First-principles data

[GGA-PBEsol] WRu₅Al₄ (P4/mmm), at 5 GPa: atomic volume = 13.2 A^3/atom
[AM05] NbV₄Co (F4̄3m): theoretical bandgap = 0.00 eV
[PET-MAD-S 1.6 (machine-learned potential)] Sn₆Si₃C (R3m): bulk modulus K = 57 GPa
[GGA-PBEsol] ZrSi2 (Cmcm): D(E) averaged from about 0.2 eV below to about 0.2 eV above E_F = 0.230 states/eV per atom, Hill shear modulus = 103.2 GPa, Hill-averaged Young's modulus = 247.1 GPa, ν (Hill average) = 0.196, isotropic aggregate V_P = 7.391 km s⁻¹, transverse sound velocity v_t of the polycrystalline aggregate = 4.543 km s⁻¹; vs measured: Young's modulus = 259.97 GPa, Poisson's ratio = 0.22
[GGA-PBEsol] ordered Ga₀.₈₇₅Al₀.₁₂₅P₀.₅As₀.₅ (R3m): electron effective mass m* = 0.09 m0
[GAM] Pb2CdSn3S6 (C2/m), -1% uniaxial strain along [100]: theoretical bandgap = 0.57 eV
[PET-OMat-S (machine-learned potential)] V₃Te₄ (R3̄): atomic volume = 24.9 A^3/atom; vs measured: V3Te4 (C2/m): volume = 22.29 Å³/atom (diffraction)
[LDA] Rh₂Zn₃Pt₃ (C222) (remark: doubtful: it includes the strain energy of another functional's geometry): formation energy = -0.29 eV per atom
[LDA+U] Ba₂UMnS₆ (Fm3̄m), +1.5% uniaxial strain along [110]: largest atomic spin magnetic moment = 4.120 Bohr magnetons
[MS1] NbPt₂Al (Fm3̄m), on the lattice of NbRu2Al: theoretical bandgap = 0.00 eV
[r²SCAN] TaCoSi (Pnma): D(E) averaged from about 0.4 eV below to about 0.4 eV above E_F = 0.396 states/eV per atom
[r²SCAN] CdIn₂O₄ (R3m): formation energy = -1.67 eV per atom
[PET-MAD-S 1.6 (machine-learned potential)] La₄RhLi₃ (Pmm2) (remark: doubtful: it relaxed to a cell whose proportions differ from the given one's by over 8%): atomic volume = 27.3 A^3/atom
[SevenNet-l3i5+D3(BJ) (machine-learned potential)] Sr₂SiPtO₆ (I4/m): lowest zone-centre optic mode frequency (negative when imaginary) = 76.21 cm-1
[GGA-PBEsol] KCNSe (Pbcm) (remark: without LO-TO splitting): highest phonon wavenumber at q = 0 (without LO–TO splitting) = 2049 cm-1; vs measured: KCNSe (P21/c): highest zone-centre phonon = 2074 cm⁻¹ (powder, Raman)
[rev-vdW-DF2] MgCu₂F₁₂ (P4̄m2), at 2 GPa: atomic volume = 12.5 A^3/atom
[DD-PBE0] CsNa2AsSe4 (I-42m): theoretical minimum direct band gap = 2.688 eV
[HSEsol] Mg₅In (Amm2): D(E) averaged from about 0.2 eV below to about 0.2 eV above E_F = 0.359 states/eV per atom
[r²SCAN+rVV10] Ba₂RuBiO₆ (Fm3̄m) (remark: not the ground state): magnetic moment per atom = 0.30 Bohr magnetons per atom
[r²SCAN] CsIrF₆ (R3̄m), +0.75% uniaxial strain along [0001]: atomic volume = 18.3 A^3/atom
[vdW-DF-cx] MgCN₂ (R3̄m), -3% uniaxial strain along [0001]: theoretical bandgap = 3.82 eV
[PET-OMAD-S (machine-learned potential)] LaLuO3 (P3m1), -0.75% uniaxial strain along [11-20] (remark: doubtful: it relaxed to a cell whose proportions differ from the given one's by over 8%): atomic volume = 14.1 A^3/atom
[PET-MAD-S 1.6 (machine-learned potential)] SrPdCl₆ (R3̄m) (remark: doubtful: it relaxed to a cell whose proportions differ from the given one's by over 8%; without LO-TO splitting): highest phonon wavenumber at q = 0 (without LO–TO splitting) = 332 cm-1
[LDA] PdNiGe2 (P21/m), at 6 GPa: theoretical bandgap = 0.00 eV